tetragonal intermetallic CoPtNi<sub>2</sub> [I-4m2, No. 119] was studied in rev-vdW-DF2, where its computed bandgap equals 0.0 eV.
monoclinic Ni<sub>2</sub>PdPtSiGe<sub>3</sub> [Pm, No. 6] (uniaxially strained by -2.4% along [001]) was studied in SevenNet-l3i5 (machine-learned potential), where its ΔE vs. the undeformed cell equals 1.144 meV/atom and its uniaxial stress (+ tensile, − compressive) equals -1.021 GPa.
YLiO2 [P63/mmc] was studied in AM05, where its average volume per atom equals 15 Å3/atom. As measured, YLiO2 (P21/c) has a volume of 12.87 Å³/atom (diffraction).
Within PBEsol, monoclinic intermetallic AgAu<sub>3</sub>Pb [C2/c, No. 15] (remark: doubtful) is found to have a lattice parameter b of 15.20 Å.
Within r2SCAN-L, tetragonal SrCaTi<sub>2</sub>N<sub>4</sub> (strontium calcium titanium nitride) [P4mm, No. 99] is found to have a hole effective mass (harmonic mean over directions) of 0.454 m0.
Within PET-MAD-S 1.6 (machine-learned potential), rhombohedral intermetallic SrCaIr<sub>3</sub>Rh [R-3m, No. 166] is found to have an E<sub>f</sub> of -0.4 eV per atom.
orthorhombic CoNiInSb (cobalt nickel indium antimonide) [Pmma, No. 51] (+3% equibiaxial strain in (100), other strain components zero) was studied in MACE-MPA-0 (machine-learned potential), where its ΔE vs. the undeformed cell equals 20.58 meV/atom and its average of the two in-plane principal stresses (tension taken as positive) equals 5.794 GPa.
H-type La2Si2O7 [P-1] (+0.8% uniaxial strain along [010]) was studied in PBEsol, where its total (electronic + ionic) dielectric constant equals 15.